Simulation summary

crystal  space group  theory  result  experiment
Dy2OS2  Pnma  r²SCAN shifted to the HSE06 gap  static refractive index n(0) 2.34; clamped-ion dielectric permittivity ε(∞) 5.47; real refractive index (589 nm) 2.44; Δn(λ → ∞) 0.126; birefringence at 589 nm 0.154; Abbe number V_d 18  -
LiY2IrO6  P21/c  r²SCAN shifted to the HSE06 gap  static refractive index n(0) 2.53; clamped-ion dielectric permittivity ε(∞) 6.40; real refractive index (589 nm) 2.17; Δn(λ → ∞) 0.251; birefringence at 589 nm 1.188; direct optical absorption onset E_onset at 1 μm⁻¹ 1.61 eV  -
Ag(HF₂)F₂  Cmcm, #63  r²SCAN+rVV10 shifted to the HSE06 gap  static refractive index n(0) 1.76; clamped-ion dielectric permittivity ε(∞) 3.11; real refractive index (589 nm) 1.84; Δn(λ → ∞) 0.509; birefringence at 589 nm 0.577; Abbe number V_d 12  -
MnFeTi(PO₄)₃  R3c, #161  r²SCAN+U shifted to the HSE06 gap  static refractive index n(0) 1.81; clamped-ion dielectric permittivity ε(∞) 3.27; real refractive index (589 nm) 1.86; Δn(λ → ∞) 0.021; birefringence at 589 nm 0.019; Abbe number V_d 21  -
CsFeInCl₆  C2, #5  r²SCAN+U+rVV10 shifted to the HSE06 gap  static refractive index n(0) 1.70; clamped-ion dielectric permittivity ε(∞) 2.90; real refractive index (589 nm) 1.73; Δn(λ → ∞) 0.013; birefringence at 589 nm 0.017; Abbe number V_d 33  -
LiPd₂S₃  R3̄m, #166  r²SCAN+rVV10 shifted to the HSE06 gap  static refractive index n(0) 3.37; clamped-ion dielectric permittivity ε(∞) 11.4; real refractive index (589 nm) 4.42; Δn(λ → ∞) 0.475; birefringence at 589 nm 1.508; direct optical absorption onset E_onset at 1 μm⁻¹ 1.21 eV  -
Cs₂AcBiSe₄  P2/m, #10  r²SCAN+rVV10 shifted to the HSE06 gap  static refractive index n(0) 2.53; clamped-ion dielectric permittivity ε(∞) 6.39; real refractive index (589 nm) 2.80; Δn(λ → ∞) 0.183; birefringence at 589 nm 0.316; direct optical absorption onset E_onset at 1 μm⁻¹ 2.66 eV  -
AgSbS2  Fdd2  r²SCAN shifted to the HSE06 gap  static refractive index n(0) 3.55; clamped-ion dielectric permittivity ε(∞) 12.6; real refractive index (589 nm) 4.42; Δn(λ → ∞) 0.356; birefringence at 589 nm 0.850; direct optical absorption onset E_onset at 1 μm⁻¹ 1.27 eV  AgSbS2 (miargyrite, C2/c): size of the birefringence = 0.45 (at 589 nm)
Li₄CoF₆  Cmcm, #63  r²SCAN+U shifted to the HSE06 gap  static refractive index n(0) 1.46; clamped-ion dielectric permittivity ε(∞) 2.13; real refractive index (589 nm) 1.47; Δn(λ → ∞) 0.017; birefringence at 589 nm 0.018; Abbe number V_d 89  -
CsRbGeO₂Se  C2/m, #12  r²SCAN+rVV10 shifted to the HSE06 gap  static refractive index n(0) 1.81; clamped-ion dielectric permittivity ε(∞) 3.27; real refractive index (589 nm) 1.85; Δn(λ → ∞) 0.186; birefringence at 589 nm 0.212; Abbe number V_d 26  -
KBH₄ (potassium borohydride)  R3̄m, #166  r²SCAN shifted to the HSE06 gap  static refractive index n(0) 1.51; clamped-ion dielectric permittivity ε(∞) 2.29; real refractive index (589 nm) 1.53; Δn(λ → ∞) 0.004; birefringence at 589 nm 0.004; Abbe number V_d 51  KBH4 (cubic, Fm-3m): refractive index = 1.494 (at 589 nm, 298 K)
BaZn(CO3)2  R-3  r²SCAN shifted to the HSE06 gap  static refractive index n(0) 1.69; clamped-ion dielectric permittivity ε(∞) 2.86; real refractive index (589 nm) 1.71; Δn(λ → ∞) 0.168; birefringence at 589 nm 0.178; Abbe number V_d 61  -
Fr₂CdBr₂Cl₂  I4/mmm, #139  r²SCAN+rVV10 shifted to the HSE06 gap  static refractive index n(0) 1.78; clamped-ion dielectric permittivity ε(∞) 3.15; real refractive index (589 nm) 1.81; Δn(λ → ∞) 0.032; birefringence at 589 nm 0.038; Abbe number V_d 32  -
Ca2Ru2O7  Fd-3m  r²SCAN shifted to the HSE06 gap  static refractive index n(0) 3.28; clamped-ion dielectric permittivity ε(∞) 10.8; real refractive index (589 nm) 3.64; direct optical absorption onset E_onset at 1 μm⁻¹ 0.91 eV; calculated absorption edge offset above E_g 0.07 eV; direct optical absorption onset E_onset at 10 μm⁻¹ 1.54 eV  -
C₂₄H₂₆N₂O₁₈  P1̄, #2  r²SCAN+rVV10 shifted to the HSE06 gap  static refractive index n(0) 1.72; clamped-ion dielectric permittivity ε(∞) 2.96; real refractive index (589 nm) 1.76; Δn(λ → ∞) 0.282; birefringence at 589 nm 0.323; Abbe number V_d 24  -
C16H16ClNO3  P21  r²SCAN+rVV10 shifted to the HSE06 gap  static refractive index n(0) 1.84; clamped-ion dielectric permittivity ε(∞) 3.38; real refractive index (589 nm) 1.95; Δn(λ → ∞) 0.387; birefringence at 589 nm 0.520; Abbe number V_d 8.4  -
Na₂Mg₂O₃  P2₁/c, #14  r²SCAN shifted to the HSE06 gap  static refractive index n(0) 1.61; clamped-ion dielectric permittivity ε(∞) 2.60; real refractive index (589 nm) 1.64; Δn(λ → ∞) 0.013; birefringence at 589 nm 0.015; Abbe number V_d 31  -
LiCa₂Zn₂P₃  P6₃/mmc, #194  r²SCAN shifted to the HSE06 gap  static refractive index n(0) 2.90; clamped-ion dielectric permittivity ε(∞) 8.40; real refractive index (589 nm) 3.24; Δn(λ → ∞) 0.041; birefringence at 589 nm 0.079; direct optical absorption onset E_onset at 1 μm⁻¹ 2.50 eV  -
Na₃Sc₂PuTe₆  C2/m, #12  r²SCAN+rVV10 shifted to the HSE06 gap  static refractive index n(0) 2.72; clamped-ion dielectric permittivity ε(∞) 7.41; real refractive index (589 nm) 3.26; Δn(λ → ∞) 0.288; birefringence at 589 nm 0.666; direct optical absorption onset E_onset at 1 μm⁻¹ 1.81 eV  -
TlBa2PaO6  C2/m  r²SCAN shifted to the HSE06 gap  static refractive index n(0) 2.07; clamped-ion dielectric permittivity ε(∞) 4.29; real refractive index (589 nm) 2.13; Δn(λ → ∞) 0.025; birefringence at 589 nm 0.027; Abbe number V_d 27  -
RbVSbI₆  P312, #149  r²SCAN+U+rVV10 shifted to the HSE06 gap  static refractive index n(0) 2.22; clamped-ion dielectric permittivity ε(∞) 4.94; real refractive index (589 nm) 2.42; Δn(λ → ∞) 0.097; birefringence at 589 nm 0.146; Abbe number V_d 6.8  -
K2Sc2HfS6  C2/m  r²SCAN shifted to the HSE06 gap  static refractive index n(0) 2.29; clamped-ion dielectric permittivity ε(∞) 5.24; real refractive index (589 nm) 2.44; Δn(λ → ∞) 0.208; birefringence at 589 nm 0.286; Abbe number V_d 10  -
CuO (cupric oxide)  I4/m, #87  r²SCAN shifted to the HSE06 gap  static refractive index n(0) 2.53; clamped-ion dielectric permittivity ε(∞) 6.38; real refractive index (589 nm) 2.76; Δn(λ → ∞) 0.649; birefringence at 589 nm 0.857; Abbe number V_d 7.6  CuO (C2/c): electronic permittivity = 6.45 (polycrystal, ellipsometry); CuO (tenorite, C2/c): refractive index = 2.63 (at 589 nm), size of the birefringence = 0.54 (single crystal)
ordered SrSe₀.₅S₀.₅  P4/mmm, #123  r²SCAN+rVV10 shifted to the HSE06 gap  static refractive index n(0) 2.13; clamped-ion dielectric permittivity ε(∞) 4.52; real refractive index (589 nm) 2.22; Δn(λ → ∞) 0.002; birefringence at 589 nm 0.002; Abbe number V_d 16  -
LiHoSe2  R-3m  r²SCAN shifted to the HSE06 gap  static refractive index n(0) 2.45; clamped-ion dielectric permittivity ε(∞) 6.01; real refractive index (589 nm) 2.61; Δn(λ → ∞) 0.106; birefringence at 589 nm 0.143; direct optical absorption onset E_onset at 1 μm⁻¹ 3.67 eV  -
K₂NHS₂O₇  P2₁/c, #14  r²SCAN shifted to the HSE06 gap  static refractive index n(0) 1.53; clamped-ion dielectric permittivity ε(∞) 2.34; real refractive index (589 nm) 1.54; Δn(λ → ∞) 0.047; birefringence at 589 nm 0.049; Abbe number V_d 76  -
FrHTe  Amm2, #38  r²SCAN+rVV10 shifted to the HSE06 gap  static refractive index n(0) 2.16; clamped-ion dielectric permittivity ε(∞) 4.65; real refractive index (589 nm) 2.36; Δn(λ → ∞) 0.554; birefringence at 589 nm 0.885; direct optical absorption onset E_onset at 1 μm⁻¹ 2.95 eV  -
Li₄InF₇  F4̄3m, #216  r²SCAN shifted to the HSE06 gap  static refractive index n(0) 1.35; clamped-ion dielectric permittivity ε(∞) 1.83; real refractive index (589 nm) 1.36; Abbe number V_d 95; direct optical absorption onset E_onset at 1 μm⁻¹ 8.37 eV; calculated absorption edge offset above E_g 0.26 eV  -
Cu₄P₃Se₄  P1̄, #2  r²SCAN shifted to the HSE06 gap  static refractive index n(0) 3.03; clamped-ion dielectric permittivity ε(∞) 9.18; real refractive index (589 nm) 3.67; Δn(λ → ∞) 0.326; birefringence at 589 nm 0.460; direct optical absorption onset E_onset at 1 μm⁻¹ 1.98 eV  -
Sr6Bi3As  P21/c  r²SCAN+rVV10 shifted to the HSE06 gap  static refractive index n(0) 2.99; clamped-ion dielectric permittivity ε(∞) 8.96; real refractive index (589 nm) 3.69; Δn(λ → ∞) 0.079; birefringence at 589 nm 0.272; direct optical absorption onset E_onset at 1 μm⁻¹ 1.02 eV  -
K₄NiP₂S₈  P1̄, #2  r²SCAN+rVV10 shifted to the HSE06 gap  static refractive index n(0) 1.99; clamped-ion dielectric permittivity ε(∞) 3.96; real refractive index (589 nm) 2.05; Δn(λ → ∞) 0.169; birefringence at 589 nm 0.195; Abbe number V_d 21  -
PbFCl-type barium fluoroiodide  -  r²SCAN+rVV10 shifted to the HSE06 gap  static refractive index n(0) 1.91; clamped-ion dielectric permittivity ε(∞) 3.63; real refractive index (589 nm) 1.95; Δn(λ → ∞) 0.018; birefringence at 589 nm 0.020; Abbe number V_d 31  -